C₁₄H₄O₁₂ [P1̄]; GW (G0W0 from r2SCAN); theoretical band gap 4.67 eV
C₁₄H₈S₂ [P2₁/c], 2 GPa; DD-RSH-CAM; theoretical band gap 3.99 eV
y-YDS; HSE06; theoretical band gap 7.07 eV
K₂CuAuBr₆ [I4/mmm], keeping the K₂CuAuCl₆ lattice; rSCAN; theoretical band gap 0.00 eV
Al₅As₄Bi [I4̄]; QSGW; theoretical band gap 2.01 eV
ZrTiO4 [I-4m2]; PBEsol; theoretical band gap 2.27 eV [expt.: ZrTiO4 (alloy, Pbcn): band gap = 3.65 eV (diffuse reflectance at room temperature)]
CdGa4P4S [R3m], +1.5% biaxial strain in the (10-10) plane; r2SCAN; theoretical band gap 1.66 eV
YMnPtP₂ [I4̄m2]; PBEsol+DMFT; theoretical band gap 0.00 eV
Zr₃Bi₂As [Cmcm], keeping the Zr₃Bi₂Sb lattice; r2SCAN+SOC; theoretical band gap 0.00 eV
Nb₄MnRu [Amm2]; AM05; theoretical band gap 0.00 eV
Nb₃Mo₂CrC₂N₄ [Cm]; HSE12s; theoretical band gap 0.00 eV
HfTaV₂O₆ [R3]; r2SCAN (remark: not the ground state); theoretical band gap 0.00 eV